Simulation summary

Formula; Symmetry; System; Functional; Result; measured
Mn3Ir; P63/mmc; biaxially strained by +1.6% in the (11-20) plane; LDA; N(E) within ~0.2 eV of E_F 1.096 states/eV per atom; -
Sc2O2S; I4/mmm; in the Sc2O2Se lattice; RPBE; hole effective mass m_h* harmonically averaged over directions 0.690 m_e; -
Fe; I4/mmm; -; AM05; volume 10.1 Å³/atom; Fe (Im-3m): volume = 11.78 Å³/atom (diffraction)
KBiTe2; R-3m; biaxially strained by +1.6% in the (0001) plane; PBE; "energy difference ΔE with respect to the unstrained lattice 2.773 meV/atom; average of the two in-plane principal stresses (tension taken as positive) 0.718 GPa"; -
rock salt HgS; -; under 2 GPa; PBEsol+D3(BJ)+SOC; volume 19.2 Å³/atom; HgS (F-43m) at ambient pressure: volume = 25.05 Å³/atom (diffraction)
M'-YTaO4; P2/c; uniaxially strained by -0.8% along [100]; PBE; "longest O–neighbour distance in the first coordination sphere 1.997 Å; average lateral strain 0.288 %"; -
KNaSbNbO6; F-43m; biaxially strained by +3% in the (110) plane; WC; calculated VBM–CBM gap 1.73 eV; -
rock salt LaSe; -; -; PBE; volume 28.4 Å³/atom; volume = 27.82 Å³/atom (diffraction)
Ta3VN4O4; Cm; -; r²SCAN; volume 13.1 Å³/atom; -
fluorite-type CoSi2; Fm-3m; -; LDA (VWN); "N(E) within ~0.2 eV of E_F 0.339 states/eV per atom; average v_F 7.546 10⁵ m/s"; -
Cd2PI; R3m; +1.5% biaxial strain in the (0001) plane; PBE0@PBE; calculated min. direct gap 1.482 eV; -
β-pyrochlore RbOs2O6; -; biaxially strained by -2.25% in the (001) plane; WC; N(E) within ~0.4 eV of E_F 0.587 states/eV per atom; -